C15 TaV2; PET-OMat-S (machine-learned potential); mean atomic volume 15.1 A^3/atom; vs observed: volume = 15.29 Å³/atom (diffraction)
K2Mg2SbBi (space group P4mm, #99); PBE; C33 31.48 GPa; C44 10.81 GPa
YSc2Al3N6 (space group Cm, #8); PBE0; calculated lowest direct bandgap 4.599 eV
A15 Zr3Sn; PBEsol (remark: without LO-TO splitting); highest phonon wavenumber at q = 0 (without LO–TO splitting) 230 1/cm
V3Hf2Ta3C8 (space group Pm, #6); PBE; DOS within ~0.4 eV of E_F 0.454 states/eV per atom
NbO2 (niobium dioxide) (space group Fm-3m, #225), at 6 gigapascals; WC; mean atomic volume 9.8 A^3/atom; vs observed: NbO2 (I41/a) at ambient pressure: volume = 11.69 Å³/atom (diffraction)
MnFePdNi5 (space group P4/mmm, #123), -1.6% (100) biaxial strain; PBEsol; DOS within ~0.2 eV of E_F 0.710 states/eV per atom; spin polarisation of the electronic states near the Fermi level -37.08 %; maximum spin magnetic moment on a single atom 3.420 μ_B; E_strain 5.580 meV/atom; mean in-plane stress (negative in compression) -4.942 GPa
KCoGeO4 (space group Pna2_1, #33); r2SCAN; total magnetic moment per atom 0.00 μ_B/atom
Al2InGaO6 (space group R3, #146), at 6 gigapascals; PBEsol; CBM effective mass 0.30 m_e
Y2ScInN4 (space group R3m, #160), -3% (0001) biaxial strain; PBE; directionally averaged hole effective mass (harmonic mean) 0.433 m_e; E_strain 30.84 meV/atom; mean in-plane stress (negative in compression) -12.66 GPa
Mn2Nb2VO8 (space group C2/c, #15); PBE+U; maximum spin magnetic moment on a single atom 4.570 μ_B
β-cristobalite silica (space group I-42d, #122), +1% (001) biaxial strain; non-SCC DFTB (tight binding); mean atomic volume 14.3 A^3/atom; vs observed: unstrained SiO2 (P3221): volume = 12.55 Å³/atom (diffraction)
TaWAl (space group P-6m2); EAM (force field) (remark: doubtful: the cell is unstable against strain in DFT); C11 237.2 GPa; C12 128.4 GPa; C13 61.10 GPa; C33 337.1 GPa; C44 -14.71 GPa
Ir3VO8 (space group Cmmm); PBE; formation energy -1.19 eV atom⁻¹
WMoS4 (space group Pm), +1.2% biaxial strain in the (001) plane; GFN1-xTB (tight binding); calculated band-gap energy 0.00 eV; vs observed: unstrained WMoS4 (alloy, P63/mmc): band gap = 1.4 eV (photoluminescence at ambient conditions)
NbSbI (space group P3m1); PBE+D3(BJ); formation energy -0.17 eV atom⁻¹
Mg3IrFeO6 (space group R-3c, #167); PBE+U; mean atomic volume 10.7 A^3/atom
bridgmanite (MgSiO3) (space group Pnma), +0.75% uniaxial strain along [100]; LDA; mean atomic volume 8.1 A^3/atom; vs observed: unstrained MgSiO3 (Pnma): volume = 8.13 Å³/atom (diffraction)
HfNbTi2O8 (space group Pmmm, #47); MACE-MPA-0 (machine-learned potential) (remark: without LO-TO splitting); highest phonon wavenumber at q = 0 (without LO–TO splitting) 740 1/cm
ordered HgSe0.4Te0.6 (space group R3m, #160), (001) biaxial strain, ε_∥ = +3%, ε_⊥ = 0; SevenNet-l3i5 (machine-learned potential); softest optical mode frequency at q = 0 (negative if unstable) 16.56 1/cm
CaFeCoP2 (space group I-4m2), on the lattice of CaFeCoAs2; PBE; DOS within ~0.2 eV of E_F 0.652 states/eV per atom
ordered Sc0.5In0.5N (space group P4/mmm, #123); GW (G0W0@PBE); calculated band-gap energy 1.08 eV
In3GaP4 (space group R3m); WC (remark: doubtful: it includes the strain energy of another functional's geometry); formation energy -0.22 eV atom⁻¹
InBr (indium(I) bromide) (space group Cmcm, #63), ε = +2% along [100], all other strain components zero; rev-vdW-DF2; E_strain 0.902 meV/atom; uniaxial stress (tension positive) 0.522 GPa